In the lab, Pd3Fe (Pm-3m) shows a formation enthalpy of -63.99 kJ/mol (high-temperature direct synthesis calorimetry).
Q: What does vdW-DF give for L12 Pd3Fe (remark: doubtful: it includes the strain energy of another functional's geometry)?
A: The ΔH_f is -0.10 eV atom⁻¹.

Q: What does PBE+D3(BJ) give for Sc2TeSe (P3m1) (+0.8% biaxial strain in the (0001) plane) (remark: doubtful: the average over energy may be far from the value at the Fermi level itself, and can even change the other way)?
A: The DOS near E_F (about ±0.4 eV) is 0.595 states/eV per atom.

Task: estimate the PBE+SOC result for antifluorite Rh2P.
Answer: DOS near E_F (about ±0.2 eV) 0.330 states/eV per atom and avg. Fermi velocity v_F 8.232 10⁵ m/s

Q: What does LDA give for BiAl3O6 (R3)?
A: The min. optical phonon freq. at Γ (imag. as negative) is 134.2 1/cm.

As measured, unstrained MgSiO3 (P21/c) has a volume of 10.61 Å³/atom (diffraction).
Q: What does PBEsol give for clinoenstatite (MgSiO3) (uniaxial strain ε = +3.6% along [100])?
A: The V/N is 10.6 Å³ per atom.

Task: estimate the PET-MAD-S 1.6 (machine-learned potential) result for YGaN2 (P3m1, #156).
Answer: min. optical phonon freq. at Γ (imag. as negative) 123.6 1/cm

Q: What does r2SCAN give for hexagonal close-packed Y?
A: The DOS near E_F (about ±0.2 eV) is 1.874 states/eV per atom and the avg. Fermi velocity v_F is 2.782 10⁵ m/s.

Q: What does PBE give for Cr3SiO8 (Pmmm, #47) (uniaxial strain ε = +0.8% along [001])?
A: The DOS near E_F (about ±0.4 eV) is 0.319 states/eV per atom, the spin polarisation of the electronic states near the Fermi level is 99.40 %, the largest atomic spin magnetic moment is 1.769 μB, the strain-induced change in total energy is 0.764 meV per atom and the uniaxial stress σ (positive in tension) is 3.453 GPa.

Task: estimate the PBE result for YScIn2N4 (Pmm2, #25).
Answer: lattice parameter a 3.351 Å, cell parameter along the b axis 4.744 Å, unit cell dimension c 6.576 Å, ρ_calc 6.665 g/cm^3, mean nearest-neighbour distance 2.316 Å and shortest Sc–neighbor distance in the first coordination shell 2.269 Å

Task: estimate the LDA result for HfSi (Cmmm, #65) (fixed TiSi cell).
Answer: DOS near E_F (about ±0.2 eV) 0.308 states/eV per atom and avg. Fermi velocity v_F 7.274 10⁵ m/s

Task: estimate the PET-MAD-S 1.6 (machine-learned potential) result for Ge3Sn3N8 (Pm).
Answer: V/N 14.4 Å³ per atom

When ZrO2 (P21/c) is measured, the volume is 11.88 Å³/atom (diffraction).
Task: estimate the rigid-ion Morse (force field) result for ZrO2 (Pbcn, #60).
Answer: V/N 12.6 Å³ per atom